First-principles data

- rhombohedral BiSbI6 [R3], sheet, 3 layers thick: HSE06@PBE ionisation energy 6.50 eV
- hexagonal cesium magnesium trichloride [P63/mmc], (11-20) surface, 7.4 Å thick film: DFT (PBE) ionisation energy 6.78 eV
- Ga2TeSe, sheet, biaxial strain ε_∥ = +0.5%: LAK (remark: doubtful) ionisation energy 5.92 eV
- orthorhombic SnHfO4 [Cmmm], (100) surface, 16.9 Å thick film: optB88-vdW ionisation energy 7.66 eV
- tetragonal AlGa4As5 [I-4], (100) surface, 9.0 Å thick film: DFT (PBE) ionisation energy 4.87 eV
- rhombohedral Ga2SeS [R3m], sheet, 2 layers thick: r²SCAN+rVV10 (remark: doubtful) ionisation energy 5.76 eV
- orthorhombic GaInS2 [Pmn21], (100) surface, 3.8 Å thick film: HSE06@PBE ionisation energy 6.11 eV
- MoW2Te2S2Se2, sheet: revTPSS ionisation energy 5.10 eV
- monoclinic PtNiO4 [P2/m], sheet, 1 monolayer: rev-vdW-DF2 ionisation energy 7.59 eV
- orthorhombic tantalum(V) oxide [Pmmn], (010) surface, 13.1 Å thick film: r2SCAN meta-GGA ionisation energy 5.91 eV
- orthorhombic Ge2N2O [Cmc21], (110) surface, 14.8 Å thick film: vdW-DF-cx ionisation energy 6.55 eV
- TiO2 [Pnma], (010) surface, 5.6 Å film: DFT (PBEsol) ionisation energy 7.86 eV; vs lab value: TiO2 (phase not stated): ionisation energy 7.3 eV
- diamond cubic Si [Fd-3m], (111) surface, 12.6 Å film, hydrogen-capped: DFT (PBE) ionisation energy 4.79 eV
- In2SbBi, (11-20) film, about 7 Å thick ({110} on the underlying cubic axes), with As for the outermost Bi: DFT (PBE) ionisation energy 4.70 eV
- tetragonal lithium metaaluminate [P41212], (001) surface, 6.3 Å thick film: DFT (PBE) ionisation energy 6.44 eV
- low cristobalite (silicon dioxide), (001) surface, 8.8 Å thick film: DFT (PBE) ionisation energy 8.09 eV; vs lab value: SiO2 (amorphous): ionisation energy 9.4 eV
- orthorhombic AlGa2Sb3 [Imm2], (100) surface, 4.3 Å thick film: HSE06 hybrid DFT ionisation energy 5.35 eV
- monoclinic Sb4SeTe5 [C2/m], sheet, 2 layers thick: PBE+D3 ionisation energy 4.78 eV
- polar orthorhombic zirconium oxide, (100) surface, 10.6 Å thick film: DFT-LDA ionisation energy 7.28 eV
- BaCaZr2O6 [Imm2], (100) surface, 5.9 Å film: DFT (PBE) (remark: doubtful: the cells may differ in a second way, such as a distortion that only some of them made, so their differences needn't come from the stated change) ionisation energy 4.90 eV
- thallium bismuth ditelluride, (11-20) film, ~11 Å thick, outermost Bi replaced by Sc: r²SCAN+rVV10 ionisation energy 4.77 eV
- zinc-blende ZnS [F-43m], (110) surface, 11.4 Å thick film: DFT (PBE) ionisation energy 6.04 eV; vs lab value: ionisation energy 7.5 eV ((110) face, photoemission)
- monoclinic InCuSSe [Cc], (010) surface, 4.0 Å thick film: DFT (PBE) ionisation energy 5.40 eV
- GaTe, As substituting for Te in a sheet, 1 in 18: HSE06 hybrid DFT (remark: doubtful) ionisation energy 5.45 eV